Q: What does MS-B86bl give for tetragonal BaIn6AlGa (P4mm, no. 99)?
A: The formation energy from the elements is -0.1 eV per atom.

Task: estimate the DFT-r2SCAN result for Pd$_3$Fe (No. 139).
Answer: formation energy from the elements -0.2 eV per atom
When Pd3Fe (Pm-3m) is measured, the formation enthalpy is -63.99 kJ/mol (high-temperature direct synthesis calorimetry).

Task: estimate the DFT-PBEsol result for FeNb$_2$ (No. 139).
Answer: length of lattice vector a 3.109 Å and c-axis lattice parameter 9.461 Å

Q: What does DFT-r2SCAN give for the (11-20) face of ordered Hf$_{0.5}$Ti$_{0.5}$N (No. 166) (9.3 Å film)?
A: The N(E) within ~0.2 eV of E$_F$ is 0.426 states/eV per atom.

Task: estimate the DFT-HSE06 result for the (11-20) face of Al$_4$Ni$_2$RhIr (No. 166) (10.4 Å film).
Answer: N(E) within ~0.2 eV of E$_F$ 0.278 states/eV per atom

Q: What does DFT-PBEsol give for the (11-20) face of AlCrTi$_4$C$_2$ (No. 187) (7.5 Å film)?
A: The electron work function is 3.3 eV.

Q: What does DFT-HSE06 give for a neutral Co-on-Te antisite defect in CoLa$_6$Te$_2$ (No. 157) (27-atom cell) (remark: doubtful: a missing or small moment may come from starting with too little spin, or none)?
A: The N(E) within ~0.4 eV of E$_F$ is 0.905 states/eV per atom.

Q: What does DFT-HSE06 give for the (100) surface of SrGaAlSe4 (P4/nbm) (7.7 Å film)?
A: The surface energy γ is 0.2 J m-2.